formula; space group; observed; functional; remark; magnetic moment [μB/atom]
tetragonal InSe; I4/mcm; -; r2SCAN+rVV10; -; 0.0
hexagonal NaZnP; P6₃/mmc; -; r2SCAN; -; 0.0
monoclinic TaS3; P21/m; -; r2SCAN+rVV10; -; 0.0
rhombohedral NdFe₁₂B₆; R-3m; saturation moment per atom = 1.03 μB (SrNi12B6 type, 4.2 K, metastable compound); r2SCAN; 4f moments left out; 1.4
orthorhombic TaSbO₄; Pnna; -; HSE06; -; 0.0
double perovskite La₂MgSnO₆; -; -; HSE06; -; 0.0
tetragonal YSiO; P4/nmm; -; PBEsol; -; 0.0
Mn3In2Cl8; C2/m; -; r2SCAN+U+rVV10; -; 0.0
monoclinic Pd₄₈BP₁₅; Cm; -; r2SCAN; -; 0.0
monoclinic BiNb₃O₉; P2₁/m; -; r2SCANh; -; 0.0
cubic Hf₂TcRh; Fm-3m; -; r2SCAN; -; 0.0
orthorhombic LiSb₃O₄I₂; Amm2; -; r2SCAN+rVV10; -; 0.0
orthorhombic Li₂La₃Al₉; Immm; -; r2SCAN; -; 0.0
RbMgPO4; Pnma; -; r2SCAN; -; 0.0
tetragonal Ba₂Ga₇Sn; P-4m2; -; r2SCAN+rVV10; -; 0.0
monoclinic Ag₂HgGeTe₃S; Cm; -; r2SCAN+rVV10; -; 0.0
NdAsO4; I41/a; -; r2SCAN+rVV10; 4f moments left out; 0.0
trigonal ordered Sr₀.₅Ca₀.₅La₄Si₃O₁₃; P3; -; r2SCAN; -; 0.0
hexagonal Sc₂AlB₆; P6/mmm; -; r2SCAN; -; 0.0
orthorhombic KZr₂Te₆; Amm2; -; r2SCAN+rVV10; -; 0.0
rhombohedral NdIrCl; R-3m; -; rev-vdW-DF2; 4f moments left out; 0.0
Ca2HgZnS4; I-42m; -; r2SCAN; -; 0.0
LiNbO3-type NiTiO₃; -; NiTiO3 (R-3): saturation moment per atom = 0.446 μB (in a saturating field, 1.5 K, pulsed-field magnetisation); r2SCAN+U; -; 0.0
orthorhombic MnPt₅; Cmmm; -; r2SCAN; -; 0.9
rhombohedral BiInTe₂; R-3m; -; r2SCAN; -; 0.0
tetragonal TiTa₂W₂Cu₂; I4/mmm; -; r2SCAN; -; 0.0
cubic Zr₈BC₇; Fm-3m; -; r2SCAN; -; 0.0
monoclinic Ba(BrO₃)₂; C2/c; -; HSE06; -; 0.0
Ba3W2O9; R-3c; -; r2SCAN+rVV10; -; 0.0
RaV4O8; C2/m; -; r2SCAN+U; the magnetic order is undecided; 0.5
Sc3RhO6; Ia-3; -; r2SCAN; -; 0.0
cubic Ni₂TiSn; Fm-3m; -; PBEsol; -; 0.0